Calculated properties

compound & space group & method & atomic volume at 300 K with phonon contributions (PBEsol) [Å^3/atom] & lab value \\
\hline
orthorhombic CoGe₆Ho₂ & Amm2 & PBEsol, at 300 K with vibrations & 18.63 & - \\
tetragonal B₄CeRh₄ & P4₂/nmc & PBEsol, at 300 K with vibrations & 11.71 & - \\
tetragonal Al₆Au₂Ba₂Si₃ & I4mm & PBEsol, at 300 K with vibrations & 20.50 & - \\
rhombohedral EuN₂Nb & R-3m & PBEsol, at 300 K with vibrations & 12.53 & - \\
orthorhombic N₃Nd₂Th & Immm & PBEsol, at 300 K with vibrations & 16.89 & - \\
cubic InRuTb₂ & Fm-3m & PBEsol, at 300 K with vibrations & 22.41 & - \\
cubic BaSr₃ & Pm-3m & PBEsol, at 300 K with vibrations & 55.15 & - \\
B33 NiTi & - & PBEsol, at 300 K with vibrations & 13.42 & NiTi (P21/m): volume 13.73 Å³/atom (diffraction) \\
Ni3Si7P10 & C2 & PBEsol, at 300 K with vibrations & 17.19 & - \\
cubic ErMg & Pm-3m & PBEsol, at 300 K with vibrations & 25.99 & volume 26.49 Å³/atom (diffraction) \\
trigonal Ga₃PtSc₂ & P3m1 & PBEsol, at 300 K with vibrations & 17.58 & - \\
BaCu6P2 & P4/mmm & PBEsol, at 300 K with vibrations & 15.76 & - \\
tetragonal BNOsTh & P4/nmm & PBEsol, at 300 K with vibrations & 13.73 & - \\
rhombohedral ErInTe₂ & R-3m & PBEsol, at 300 K with vibrations & 32.10 & - \\
VNiP & P-62m & PBEsol, at 300 K with vibrations & 11.43 & - \\
cubic Ge₆MgRh₆Y₄ & Im-3m & PBEsol, at 300 K with vibrations & 17.81 & - \\
trigonal BaSn₂ & P-3m1 & PBEsol, at 300 K with vibrations & 34.83 & volume 34.65 Å³/atom (293 K, diffraction) \\
tetragonal Ba₂KOSb & P4/mmm & PBEsol, at 300 K with vibrations & 30.26 & - \\
hexagonal OZr₃ & P6₃22 & PBEsol, at 300 K with vibrations & 17.55 & OZr3 (R-3c): volume 17.83 Å³/atom (diffraction) \\
rhombohedral BNZr₂ & R-3m & PBEsol, at 300 K with vibrations & 12.79 & - \\
monoclinic Al₂Cu₂P₇Si₃ & C2 & PBEsol, at 300 K with vibrations & 18.50 & - \\
trigonal C₂Lu₃Sn₂Th & P3m1 & PBEsol, at 300 K with vibrations & 21.11 & - \\
tetragonal GeHfTe & P4/nmm & PBEsol, at 300 K with vibrations & 20.91 & volume 21.22 Å³/atom (diffraction) \\
trigonal MgMo₃N₅Zn & P3m1 & PBEsol, at 300 K with vibrations & 9.78 & - \\